Th₂NBiO (I-4m2) / HSE06 / calculated smallest direct gap 0.921 eV
CuCoSnS₄ (Imma), Al on the Co site (Al_Co), on 1 of 4 sublattice sites / PBEsol / substitution energy -1.77 eV
BaAg₅Zn₂(0 1 0) slab (Immm), 11.4 Å thick layer / r2SCAN / density of states within about 0.2 eV of the Fermi level 0.376 states/eV per atom
Rb₂HgGeSe₄(0 0 1) slab (I-42m), 6.9 Å thick layer / HSE06 / electron affinity 4.91 eV
BaSrTl₂I₆ (R3) / PET-OMat-S (machine-learned potential) / elastic constant C44 4.88 GPa / Poisson's ratio (Hill average) 0.374
ZrTa₄C₅(1 1 0) slab (I4/mmm), 9.0 Å thick layer / optB88-vdW / density of states within about 0.2 eV of the Fermi level 0.269 states/eV per atom
ferroelectric LiNbO₃ (R3c), Te on the Li site (Te_Li), on 1 of 8 sublattice sites / MACE-MPA-0 (machine-learned potential) / substitution energy 5.34 eV
SnSi₂Ge₆C (Cm) / mBEEF (remark: doubtful: it includes the strain energy of another functional's geometry) / energy of formation 0.26 eV/atom
FeCo₂NiB₄ (Pm), Ga on the B site (Ga_B) (site 3 of 4), on 1 of 16 sublattice sites / HSE06 / substitution energy 2.89 eV
Ti₂Pd₂Au₂InAl (P-4m2), neutral Au-on-Ti antisite defect (Au_Ti) (8-fold site), supercell of 32 atoms / HISS (remark: doubtful: the average over energy may be far from the value at the Fermi level itself, and can even change the other way) / density of states within about 0.4 eV of the Fermi level 0.338 states/eV per atom
TaNbW₂C₃ (R3m), neutral W vacancy (V_W) (3-fold site), supercell of 28 atoms / r2SCAN / mean outward shift of the defect site's first shell of neighbours -0.017 Å / largest shift of a host atom 0.162 Å
La₂CoCuC (P4/mmm), neutral native Co interstitial (Coᵢ), 30-atom supercell, referenced to the pure elements / PBEsol / defect formation energy 0.65 eV
LiSrBi (P4/nmm), (100) surface, 12.0 Å film / PBEsol+D3(BJ) / electron affinity 3.20 eV
Rb₂Te₅(0 0 1) slab (C2/m), 10.2 Å thick layer / r2SCAN / ionization energy 3.45 eV
PtB (R-3m), Ga substituting for B, 1 in 14 / vdW-DF3-opt2 / density of states within about 0.4 eV of the Fermi level 0.294 states/eV per atom
As₄Se₃SBr₄ (Cm) / PET-OMat-S+D3(BJ) (machine-learned potential) / volume 26.1 Å³/atom
Ga₃Al₄N₇ (R-3m), Zn on the Al site (Zn_Al) (site 2 of 2), 25% Zn doping / r2SCAN (remark: doubtful: the moment doesn't fit the electron count, so bands are partly filled on this k-mesh) / net spin moment of the cell 0.839 μB / largest spin moment on one atom 0.362 μB
In₇GaSe₆S₂ (Pm) / r²SCAN+D3(BJ) / calculated widest gap near the Fermi level 0.993 eV / calculated gap between filled and empty levels 0.993 eV
MnZnCr4S8 (F-43m), neutral Zn-on-Cr antisite, 28-atom cell, from the pure elements / HSE06 (remark: doubtful: it includes the strain energy of another functional's geometry) / defect formation energy 2.68 eV
Ca3SiO (Imma) / HSE06 / lattice constant a 6.654 Å / lattice constant b 9.413 Å / lattice constant c 6.678 Å / density 2.610 g/cm³ / mean distance to the nearest neighbour 2.510 Å / mean distance from Si to its 12 nearest neighbours 3.334 Å; vs lab value: a = 6.668, b = 9.43, c = 6.668 Å (single crystal, 295 K, single-crystal XRD, on the paper's own axes)
stannite Cu₂ZnGeS₄ (I-42m), Se on the Zn site (Se_Zn), on 1 of 4 sublattice sites / HSE06 / calculated widest gap near the Fermi level 1.648 eV / calculated gap between filled and empty levels 1.648 eV; vs lab value: undoped Cu2ZnGeS4 (stannite, I-42m): band gap 2.25 eV (300 K, direct)
Ti₅TaIn₄ (P4/mmm) / r2SCAN / volume 18.8 Å³/atom
Y₃Pt(1 0 0) slab (Pnma), 10.5 Å thick layer / r2SCAN / work function 2.66 eV
InVSe2 (P-6m2) / PET-OMAD-S (machine-learned potential) / energy of formation -0.63 eV/atom
Pd₄Au₃Al(1 0 0) slab (I4/mmm), 4.1 Å thick layer / WC (remark: doubtful) / density of states within about 0.2 eV of the Fermi level 0.282 states/eV per atom
BaSr₂Lu₄O₉ (R32) / BEEF-vdW (remark: doubtful: it includes the strain energy of another functional's geometry) / energy of formation -3.29 eV/atom
Ni₇PdSe₈ (P-3m1) / PBEsol+DMFT / largest lasting moment of a d shell in the paramagnet 0.184 μB / largest instantaneous moment of a d shell 1.061 μB / mass enhancement of the quasiparticles 1.469
Ag₄Al₃ (R3m), neutral native Ag interstitial (Agᵢ), supercell of 28 atoms / r2SCAN / largest shift of a host atom 1.109 Å
TiMn₂O₆ (P-31m), neutral O vacancy (V_O), supercell of 27 atoms / r²SCAN+rVV10 (remark: not the ground state) / net spin moment of the cell 20 μB / largest spin moment on one atom 3.236 μB
BaCu₂O₂ (I4₁/amd), Se on the O site (Se_O), on 1 of 12 sublattice sites / GW (G0W0@r²SCAN) / calculated widest gap near the Fermi level 2.078 eV / calculated gap between filled and empty levels 2.078 eV
MgAg₂Cu, (110)-oriented slab, ≈11-Å-thick layer / PBEsol / density of states within about 0.2 eV of the Fermi level 0.328 states/eV per atom
PdGeS₃ (Cmc2₁) / HSE12 / calculated band gap 2.06 eV